CeB2O4Cl (P-1): calculated and measured properties

Volume
- calculated, HSE06+D3: 13.05 Å³/atom
- calculated, r²SCAN+U: 13.36 Å³/atom
- expt.: 13.26 Å³/atom (diffraction)